Simulation summary

Q: What does HSE06 give for CdCl2 [#136]?
A: The theoretical minimum direct band gap is 4.00 eV.
Experimentally, CdCl2 (R-3m) has a band gap of 6.4 eV (single crystal, near-normal-incidence reflectance).

Q: What does HSE06 give for SrMnSiO5 [#15]?
A: The theoretical minimum direct band gap is 3.11 eV.

Q: What does HSE06 give for Li2ThO3 [#65]?
A: The theoretical minimum direct band gap is 4.99 eV and the theoretical band-gap energy (incl. SOC) is 4.76 eV.

Q: What does HSE06 give for Sr2Bi2O7 [#74]?
A: The theoretical minimum direct band gap is 1.93 eV, the theoretical band-gap energy (incl. SOC) is 1.84 eV, the ρ is 7.10 g/cm3 and the energy above the convex hull of competing phases is -46 meV atom⁻¹.

Task: estimate the HSE06 result for Si2P3H [#9].
Answer: theoretical minimum direct band gap 2.13 eV

Q: What does HSE06 give for ordered Mg0.75Hg0.25Se [#215]?
A: The theoretical minimum direct band gap is 2.33 eV.

Q: What does HSE06 give for B2O3 [#220]?
A: The theoretical minimum direct band gap is 7.51 eV.

Q: What does HSE06 give for (NH4)3Zn5In2F15 [C2]?
A: The theoretical minimum direct band gap is 4.81 eV and the theoretical band-gap energy (incl. SOC) is 4.35 eV.

Task: estimate the HSE06 result for Mg2Zn5O7 [#139].
Answer: theoretical minimum direct band gap 4.35 eV, ρ 6.00 g/cm3 and energy above the convex hull of competing phases 93 meV atom⁻¹

Q: What does HSE06 give for CsKAgNbS4 [#82]?
A: The theoretical minimum direct band gap is 2.10 eV.

Task: estimate the HSEsol result for KCuIn2O4 [P-3m1].
Answer: theoretical minimum direct band gap 2.84 eV, theoretical band-gap energy (incl. SOC) 1.81 eV, ρ 6.01 g/cm3 and energy above the convex hull of competing phases 0 meV atom⁻¹

Task: estimate the HSE06 result for M-Nb2O5.
Answer: theoretical minimum direct band gap 3.29 eV
As measured, Nb2O5 (orthorhombic, Pbam) has a band gap of 3.5 eV.

Task: estimate the HSE06 result for RhV4S8 [P-1].
Answer: theoretical minimum direct band gap 1.03 eV

Q: What does HSE06 give for CdHfO3 [#62]?
A: The theoretical minimum direct band gap is 4.06 eV.

Task: estimate the HSE06 result for LiFeO2 [#186].
Answer: theoretical minimum direct band gap 3.79 eV, ρ 4.01 g/cm3 and energy above the convex hull of competing phases 55 meV atom⁻¹
Experiment gives LiFeO2 (cubic, Fm-3m) a density of 4.368 g/cm³ (single crystal).

Q: What does HSE06 give for Cs2ZnO2 [#139]?
A: The theoretical minimum direct band gap is 3.57 eV.

Task: estimate the HSE06 result for GeS2 [P-3m1].
Answer: theoretical minimum direct band gap 2.02 eV and theoretical band-gap energy (incl. SOC) 1.48 eV
When GeS2 (phase not stated) is measured, the band gap is 3.4 eV.

Task: estimate the HSE06 result for CuGa2O2(PO4) [#5].
Answer: theoretical minimum direct band gap 3.59 eV, theoretical band-gap energy (incl. SOC) 3.33 eV, ρ 3.79 g/cm3 and energy above the convex hull of competing phases 74 meV atom⁻¹

Task: estimate the HSE06 result for ordered SiSe0.25S1.75 [#5].
Answer: theoretical minimum direct band gap 2.37 eV and theoretical band-gap energy (incl. SOC) 2.36 eV

Task: estimate the HSE06 result for SrTa2As2O9 [#166].
Answer: theoretical minimum direct band gap 4.65 eV and theoretical band-gap energy (incl. SOC) 4.56 eV

Q: What does HSE06 give for ZrSeS [#164]?
A: The theoretical minimum direct band gap is 1.47 eV and the theoretical band-gap energy (incl. SOC) is 0.79 eV.
Measurements on it find a band gap of 1.46 eV (single crystal, n-type, approximate).

Q: What does HSE06 give for PbO [#204]?
A: The theoretical minimum direct band gap is 3.55 eV, the ρ is 6.50 g/cm3 and the energy above the convex hull of competing phases is 58 meV atom⁻¹.
In the lab, PbO (P4/nmm) shows a smallest direct gap of 2.84 eV (300 K, optical absorption). In the lab, PbO (phase not stated) shows a density of 9.53 g/cm³.

Task: estimate the HSE06 result for Li3Cu3Zn2Al6SeS13 [#1].
Answer: theoretical minimum direct band gap 3.12 eV and ρ 3.05 g/cm3

Q: What does HSE06 give for Ge2Si [#63]?
A: The theoretical minimum direct band gap is 0.81 eV and the theoretical band-gap energy (incl. SOC) is 0.65 eV.

Q: What does r2SCAN give for GeV2O5 [#63]?
A: The theoretical minimum direct band gap is 0.85 eV.

Q: What does HSE06 give for K2S [#174]?
A: The theoretical minimum direct band gap is 3.09 eV.

Task: estimate the r2SCANh result for Ta3Rh2PtAl2Sb [I-4m2].
Answer: theoretical minimum direct band gap 1.06 eV, theoretical band-gap energy (incl. SOC) 1.03 eV, ρ 11.24 g/cm3 and energy above the convex hull of competing phases 94 meV atom⁻¹

Q: What does HSE06 give for lacunar spinel GaNb4Se8?
A: The theoretical minimum direct band gap is 1.21 eV.

Task: estimate the HSE06 result for CaZn4O5 [#36].
Answer: theoretical minimum direct band gap 3.04 eV, ρ 4.94 g/cm3 and energy above the convex hull of competing phases 30 meV atom⁻¹

Q: What does r2SCANh give for Na2Zn7Sn2As8 [P-4m2]?
A: The theoretical minimum direct band gap is 0.56 eV, the ρ is 5.27 g/cm3 and the energy above the convex hull of competing phases is 15 meV atom⁻¹.

Task: estimate the r2SCAN result for Cd2GaTaN4 [I-4].
Answer: theoretical minimum direct band gap 2.50 eV

Q: What does HSE06 give for Rb2AgTbCl6 [#225] (remark: 4f levels left out)?
A: The theoretical minimum direct band gap is 5.60 eV.